DFT results

Calculations on CoZrI5F (P1) with r²SCAN+U yield a net magnetic moment μ of 0.00 μB per atom. Calculations on Li2MnSiO4 (dilithium manganese silicate) (Cc) with r²SCAN+U yield a maximum local moment m_max of 4.00 μB, a saturation magnetization of 0.00 T and an energy of the lowest non-ferromagnetic order relative to the ferromagnetic state of -36 meV per magnetic atom. With r²SCAN, we obtain for Np2Co2In (P4/mbm) a net magnetic moment μ of 1.21 μB per atom. With r²SCAN+rVV10, we obtain for SrRhSi (P4/nmm) an enthalpy of formation of -0.83 eV atom⁻¹. Calculations on Gd2LuH3S3 (P-6m2) with r²SCAN yield a bulk modulus B of 96 GPa. With r²SCAN+rVV10, we obtain for FeNbO4 (P21212) a maximum local moment m_max of 3.75 μB, a saturation magnetization of 0.00 T and an energy of the lowest non-ferromagnetic order relative to the ferromagnetic state of -199.4 meV per magnetic atom. Calculations on Hg2Ti5O12 (C2) with PBE yield a volume per atom of 56.7 A^3/atom. Calculations on Rb2TeS2 (C2/c) with r²SCAN+rVV10 yield a volume per atom of 31.8 A^3/atom. Calculations on LaBiTiO6 (P312) with PBE yield a theoretical Eg^dir of 1.84 eV. With r²SCAN+U, we obtain for K3CrO4 (potassium chromate(V)) (C2) a D_calc of 2.58 g/cm³. Calculations on RbNaCdTe2 (I-4m2) with r²SCAN yield a high-frequency dielectric constant ε∞ (r2SCAN) of 5.39. Calculations on NaAlCrF6 (P-421m) with r²SCAN+U (remark: the magnetic order is undecided) yield a maximum local moment m_max of 3.20 μB, a saturation magnetization of 0.43 T and an energy of the lowest non-ferromagnetic order relative to the ferromagnetic state of 0.0 meV per magnetic atom. With r²SCAN, we obtain for ZnP2O6 (C2) a net magnetic moment μ of 0.00 μB per atom. Calculations on Rb3As7 (R3m) with HSEsol yield a theoretical Eg^dir of 1.81 eV and a D_calc of 3.55 g/cm³. Calculations on Na6OTe2 (Fm-3m) with r²SCAN+rVV10 yield a bulk modulus B of 22 GPa. When BiSI (Pnma) is measured, the volume is 29.62 Å³/atom (diffraction). Calculations on demicheleite-(I) (bismuth thioiodide) with r²SCAN+D4 yield a volume per atom of 31.4 A^3/atom.